DFT results

| crystal | symmetry | case | functional | remark | result | observed |
|---|---|---|---|---|---|---|
| orthorhombic Ni<sub>3</sub>Nb | No. 59 | - | DFT-PBEsol | - | volume 12 Å3/atom | volume = 12.32 Å³/atom (diffraction) |
| tetragonal Sn<sub>5</sub>MgO<sub>6</sub> | No. 99 | under biaxial strain of +1.6% in the (001) plane | HSE06@PBE | - | calculated lowest direct band-gap energy E<sub>dir</sub> 2.079 eV | - |
| Hf2VNi7 | P-1 | - | DFT-PBE | - | formation energy -0.4 eV/atom | - |
| tetragonal ZrPCl | No. 115 | under 1 GPa pressure | DFT (LDA) | doubtful | m<sub>h</sub>* (harmonic average over directions) 0.909 m_0 | - |
| orthorhombic SnSe<sub>2</sub> | No. 72 | uniaxial strain ε = +1.5% along [100] | HSE06@PBE | doubtful: the k-points may have missed a band edge, or a crossing of bands | calculated lowest direct band-gap energy E<sub>dir</sub> 2.371 eV | unstrained SnSe2 (CdI2 type, P-3m1): smallest direct gap = 1.62 eV (single crystal, 300 K, forbidden direct transitions, optical absorption edge) |
| orthorhombic ordered W<sub>0.25</sub>Mo<sub>0.75</sub>S<sub>2</sub> | No. 25 | - | DFT (LDA) | - | calculated VBM–CBM gap 0.8 eV | - |
| cubic HfO<sub>2</sub> | No. 225 | - | DFT (LDA) | - | volume 10 Å3/atom | volume = 11.15 Å³/atom (diffraction) |
| PbO | - | ultrathin sheet | DFT-PBE | - | lowest zone-centre optic mode frequency (negative when imaginary) 78.48 cm^-1 | - |
| monoclinic PtHfS<sub>4</sub> | No. 10 | under biaxial strain of -3.6% in the (100) plane | PBE+D3(BJ) | without LO-TO splitting | highest optical phonon frequency at Γ 360 cm^-1 | - |
| monoclinic Ga<sub>4</sub>Ni<sub>3</sub> | No. 12 | +1.5% shear, axes [010] and [100] | DFT-PBEsol | - | avg. NN distance r<sub>NN</sub> 2.396 angstrom; minimum distance from Ga to its nearest neighbors 2.388 angstrom; maximum first-shell Ga–neighbour separation r<sub>max</sub> 2.528 angstrom | - |
| BaSrMg4P4 | P-3m1 | - | revPBE | - | m<sub>h</sub>* (harmonic average over directions) 0.352 m_0 | - |
| rhombohedral Zn<sub>4</sub>CdS<sub>4</sub>Se | No. 160 | (0001) plane strained biaxially by +1.5%, remaining dimensions unchanged | DFT-PBE | - | m<sub>e</sub>* 0.14 m_0 | - |
| tetragonal perovskite VPbO<sub>3</sub> | - | under biaxial strain of +2.25% in the (001) plane | PW91 | - | magnetization M 0.0 μB/atom | - |
| tetragonal NbO<sub>2</sub> | No. 141 | (001) plane strained biaxially by -1.5%, remaining dimensions unchanged | DFT-r2SCAN | - | electronic DOS in a window of about ±0.2 eV centered on the Fermi energy 0.215 states/eV per atom; strain energy E<sub>s</sub> 13.01 meV per atom; average in-plane stress (σ<sub>xx</sub> + σ<sub>yy</sub>)/2 (tensile > 0) -12.37 GPa | - |
| rhombohedral Zn<sub>3</sub>Mg<sub>4</sub>O<sub>7</sub> | No. 166 | - | rigid-ion Morse (force field) | - | C<sub>44</sub> 102.0 GPa; Poisson's ratio (Voigt–Reuss–Hill average) 0.251; v<sub>L</sub> (polycrystal) 7.854 km s⁻¹; v<sub>t</sub> (polycrystal) 4.528 km s⁻¹; Debye temperature derived from elastic moduli 711.2 K | - |
| orthorhombic WZrCo<sub>2</sub>O<sub>8</sub> | No. 38 | - | DFT-r2SCAN | not the ground state | magnetization M 0.7 μB/atom | - |
| tetragonal AlCuSiSe<sub>4</sub> | No. 82 | - | DFT-PBE | - | a-axis length 5.519 angstrom; lattice constant c 10.71 angstrom; crystal density 4.425 g cm⁻³; avg. NN distance r<sub>NN</sub> 2.357 angstrom | AlCuSiSe4 (tetragonal): density = 4.23 g/cm³ |
| C | - | sheet, +2% uniaxial strain in its plane, at right angles to a shortest lattice vector | DFT-PBEsol | - | vertical distance between the top and bottom atoms 0.000 angstrom | - |
| monoclinic Sn<sub>9</sub>Pb | No. 5 | - | PET-OMat-S (machine-learned potential) | - | volume 29 Å3/atom | - |
| HgSnSeTe | P-6m2 | - | r2SCAN+D3(BJ) | - | formation energy 0.0 eV/atom | - |
| orthorhombic NbZr<sub>2</sub>HfO<sub>8</sub> | No. 25 | uniaxial strain ε = +1.5% along [100] | DFT-PBEsol | - | maximum first-shell Hf–neighbour separation r<sub>max</sub> 2.074 angstrom; ⟨ε<sub>⊥</sub>⟩ -0.473 % | - |
| InSb-IV | No. 63 | uniaxial strain ε = -0.8% along [001] | DFT-PBE | - | electronic DOS in a window of about ±0.4 eV centered on the Fermi energy 0.373 states/eV per atom | - |
| Bi<sub>2</sub>S<sub>3</sub> | - | ultrathin sheet, +1.5% uniaxial strain along the shortest lattice vector | HSE06@PBE | - | IP 6.9 eV | - |
| monoclinic NbHf<sub>5</sub>C<sub>6</sub> | No. 12 | under biaxial strain of +1.2% in the (001) plane | DFT-r2SCAN | - | electronic DOS in a window of about ±0.4 eV centered on the Fermi energy 0.166 states/eV per atom; strain energy E<sub>s</sub> 6.268 meV per atom; average in-plane stress (σ<sub>xx</sub> + σ<sub>yy</sub>)/2 (tensile > 0) 6.885 GPa | - |